Calculated properties

| compound | space group | system | functional | mean atomic volume [Å³/atom] | observed |
|---|---|---|---|---|---|
| Ga3BAs4 | P-43m | - | PET-OMat-S (machine-learned potential) | 21.0 | - |
| antifluorite sodium sulfide | - | -2% (001) biaxial strain | vdW-DF | 23.7 | unstrained Na2S (Fm-3m): volume = 23.39 Å³/atom (diffraction) |
| InAlP2 | P-4m2 | - | optB88-vdW | 23.6 | - |
| rock-salt LaTe | Fm-3m | - | DFT-PBEsol | 32.6 | volume = 33.32 Å³/atom (diffraction) |
| In2PN | R3m | - | PET-OMAD-S (machine-learned potential) | 20.2 | - |
| NbSiC2 | P-4m2 | - | DFT-r2SCAN | 12.3 | - |
| cubic SrF2 | Fm-3m | at 6 GPa | DFT (LDA) | 14.3 | SrF2 (Fm-3m) at ambient pressure: volume = 16.26 Å³/atom (diffraction) |
| B20 iron monosilicide | - | - | DFT-PBE | 11.1 | - |
| rocksalt potassium iodide | - | - | DFT-PBE | 46.2 | volume = 44.09 Å³/atom (diffraction) |
| YScN2 | P3m1 | - | DFT (LDA) | 14.8 | - |
| wurtzite zinc selenide | - | - | DFT (LDA) | 21.4 | volume = 22.39 Å³/atom (diffraction) |
| MoSTe | F-43m | - | PET-OMAD-S (machine-learned potential) | 21.8 | - |
| In2AlP2As | I-4m2 | - | GFN1-xTB (tight binding) | 24.8 | - |
| zincblende aluminum phosphide | F-43m | +1.5% (001) biaxial strain | DFT-PBE | 21.2 | - |
| zinc-blende HgSe | F-43m | at 8 GPa | DFT-r2SCAN | 26.4 | HgSe (F-43m) at ambient pressure: volume = 27.98 Å³/atom (diffraction) |
| CaPbSe2 | P4/mmm | - | DFT-PBE | 28.4 | - |
| YCo2Ge2 | I4/mmm | - | PET-OMAD-S (machine-learned potential) | 15.2 | - |
| LaPd | Cmcm | - | DFT-PBEsol | 24.5 | - |
| Pb4TeSe3 | Pm-3m | - | DFT-PBEsol | 29.7 | - |
| VTa3N4 | P-6m2 | - | DFT-PBEsol | 10.1 | - |
| rocksalt sodium chloride | - | uniaxially strained by -0.8% along [110] | DFT-PBEsol | 21.8 | unstrained NaCl (Fm-3m): volume = 21.99 Å³/atom (293 K, diffraction) |
| antifluorite lithium telluride | Fm-3m | - | DFT-PBEsol | 22.3 | volume = 22.93 Å³/atom (diffraction) |
| rocksalt hafnium carbide | Fm-3m | +0.5% (110) biaxial strain | DFT-PBE | 12.6 | - |
| ε-titanium hydride | - | - | DFT-PBEsol | 7.0 | volume = 7.25 Å³/atom (diffraction) |